First-principles data

compound, space group, system, theory, remark, result, measured
Ba4Mg2AsO5, C2, near configuration, r²SCAN+D4, doubtful: it includes the strain energy of another functional's geometry, pairwise interaction energy ΔE_int (positive = repulsive) -3.624 eV, -
ZnO2, Pa-3, -, WC, "doubtful: the pseudopotential, basis or grid may have caused an error", bulk modulus 176 GPa, "ZnO2 (Pa-3): bulk modulus 174 GPa (nanostructure, compression to 36 GPa at room temperature)"
HfZrNi2Ge4, P4mm, "W at the Zr position, 1 out of 4", r²SCAN+rVV10+SOC, -, ΔE_sub 2.86 eV, -
MoSSe, -, free-standing 2D crystal, PBEsol, doubtful, electron affinity 4.35 eV, -
Fe2HfSi2, Pbcm, -, PBEsol, -, mean atomic volume 12.7 Å³ per atom, -
ScAgSe2(10-10) surface, P-3m1, thickness t = 13.4 Å, LAK, -, calculated minimum direct band gap 1.383 eV, -
Cs2TeI4, I4/mmm, -, r²SCAN-L, -, calculated maximum bandgap in the neighbourhood of the Fermi energy 1.646 eV; calculated energy gap between occupied and unoccupied states 1.646 eV, -
Hf3NiGe2, Pnma, -, PBEsol, -, electronic density of states near the Fermi level (within about 0.4 eV) 0.587 states/eV per atom, -
Ca2La2Ir, P2/m, "Ag at the Ir position, 1 out of 6", optB88-vdW, -, electronic density of states near the Fermi level (within about 0.4 eV) 1.033 states/eV per atom, -
Zr6AuAg(100) surface, I4/mmm, thickness t = 11.2 Å, HSE06, -, electronic density of states near the Fermi level (within about 0.2 eV) 0.924 states/eV per atom, -
LiH2SeI, Pmma, "neutral Li vacancy, 40-atom cell, from the pure elements", PBEsol+D3(BJ), doubtful: it includes the strain energy of another functional's geometry, E_form 3.32 eV, -
TiTaMo3, Fmm2, -, EAM (force field), -, lowest zone-center optical phonon frequency (negative if imaginary) 66.82 cm^-1, -
Fe4Ge, -, "(110)-oriented film, thickness ~9 Å, Co replacing the outermost Fe atoms", HSEsol, -, magnetic moment per atom 2.09 Bohr magnetons per atom, -
W2FeB2, P4/mbm, "Ni substituting for Fe, 1 in 6", r²SCAN+rVV10, -, electronic density of states near the Fermi level (within about 0.4 eV) 0.402 states/eV per atom; spin polarization near the Fermi level -4.93 %; total spin moment per cell 10.55 μB; largest local magnetic moment (spin contribution) 2.074 μB, -
MgY2HfO6, P21/c, "neutral Y vacancy, 40-atom cell, from the pure elements", HSE06, doubtful: it includes the strain energy of another functional's geometry, E_form 13.69 eV, -
Au5In6Sb4, P1, -, PBEsol, -, electronic density of states near the Fermi level (within about 0.4 eV) 0.380 states/eV per atom, -
WFe3(111) surface, Pm-3m, thickness t = 6.2 Å, r2SCAN, doubtful: it includes the strain energy of another functional's geometry, surface energy per unit area 2.71 J m-2, -
Cu5Zn2Al(100) surface, I4/mmm, thickness t = 7.4 Å, HSE06, -, calculated Eg 0.00 eV, -
NbRhPtZn, I-4m2, "neutral Zn-on-Pt antisite defect, 32-site supercell, all Δμ = 0 relative to the elemental phases", PET-OMat-S (machine-learned potential), -, E_form 1.48 eV, -
MgCu2SiS4, Pmn21, -, r2SCAN, -, mean atomic volume 18.6 Å³ per atom, "volume 18.83 Å³/atom (293 K, diffraction)"
Ba2AuSb, Fm-3m, "(110) surface, 5.7 Å film", HSE06, -, electron affinity 2.31 eV, -
Ti4Pt3NiGe4, P-4m2, -, PBEsol, -, C13 135.8 GPa; C33 235.1 GPa; C44 89.57 GPa; Poisson's ratio (Hill) 0.317, -
ScRu2Ga2, P4/mbm, -, r2SCAN, -, formation energy from the elements -0.54 eV per atom, -
VRuAg2(100) surface, P4/nmm, thickness t = 8.8 Å, r2SCAN, -, electronic density of states near the Fermi level (within about 0.2 eV) 0.461 states/eV per atom, -
EuGa4, I4/mmm, "neutral Ga interstitial, 25-atom cell", r2SCAN, doubtful, electronic density of states near the Fermi level (within about 0.4 eV) 0.581 states/eV per atom, -
YNi4Ga2Al, R-3m, -, PBEsol, -, mean atomic volume 14.0 Å³ per atom, -
Sr2RuAlO6, Fm-3m, "neutral missing Sr atom, 40-site supercell, all Δμ = 0 relative to the elemental phases", r2SCAN, not the ground state, E_form 8.42 eV, -
TiMoAl6, P4/mmm, "Ge at the Al position (next to 8 Al and 4 Ti), 1 out of 24", SCAN, -, electronic density of states near the Fermi level (within about 0.4 eV) 0.326 states/eV per atom, -
LaCu3S3, R-3, "Bi substituting for S, 1 in 12", LDA, doubtful: it includes the strain energy of another functional's geometry, ΔE_sub 3.20 eV, -
RuRhCoAl, P3m1, -, PET-OMat-S (machine-learned potential), -, formation energy from the elements -0.19 eV per atom, -
MgAg2Cu, Fm-3m, -, r2SCAN, -, mean atomic volume 15.9 Å³ per atom, -
Co3Ni, R-3m, -, PBEsol, -, formation energy from the elements 0.01 eV per atom, -